Simulation summary

vdW-DF2 predicts that hexagonal erbium disilicide has a lattice parameter a of 4.186 Å and a length of lattice vector c of 3.983 Å. In the lab, it shows a = 3.79, c = 4.085 Å (AlB2 type).

optB86b-vdW gives α-VIr in Cmmm a V spin magnetic moment m$_{s}$ of 0.00 μB.

optB88-vdW gives Al3 Pt2 in P-3m1 a cell volume per atom of 16.3 Å3/atom.

LAK predicts that Cd1 Ge1 Li2 S4 in Pmn2$_{1}$ (on the r2SCAN structure) has a theoretical band gap E$_{g}$ of 3.17 eV. Experiment gives it an optical gap of 3.1 eV (at an unstated temperature, by diffuse reflectance).

r2SCAN+D3 gives spinel zinc chromite a cell volume per atom of 10.2 Å3/atom. As measured, it has a volume of 10.32 Å³/atom (298 K, diffraction).

vdW-DF-cx gives Nb (niobium) in Im-3m a K$_{0}$ of 183 GPa. Measurements on it find a bulk modulus of 169 GPa (298 K, isothermal, ultrasonic).

rev-vdW-DF2 predicts that Cr2GaC in P63/mmc has a G$_{iso}$ of 118 GPa, an isotropic modulus of elasticity E of 291 GPa, an isotropic transverse contraction ratio of 0.227, an elastic stiffness coefficient c$_{11}$ of 318 GPa, an elastic stiffness coefficient c$_{12}$ of 80.0 GPa and an elastic stiffness coefficient c$_{13}$ of 119 GPa.

PBE+D3 gives antifluorite sodium selenide in Fm-3m a cell volume per atom of 25.1 Å3/atom. Experimentally, it has a volume of 26.31 Å³/atom (diffraction).

r2SCAN+D4 predicts that RbCoF3 in Pm-3m (remark: with PBEsol+U's ε∞) has a highest zone-centre mode frequency (LO/TO splitting included) of 471 1/cm.

optB86b-vdW gives romarchite (tin monoxide) a lattice parameter a of 3.836 Å and a length of lattice vector c of 4.814 Å. When it is measured, a = 3.8, c = 4.84 Å (tetragonal).

RPBE predicts that tetragonal zinc fluoride has a cell volume per atom of 12.8 Å3/atom. Measurements on it find a volume of 11.56 Å³/atom (diffraction).

r2SCAN0 predicts that A15 trichromium silicide has a theoretical band gap E$_{g}$ of 0.00 eV. Experiment gives it a band gap of 0 eV (A15, metallic, no gap).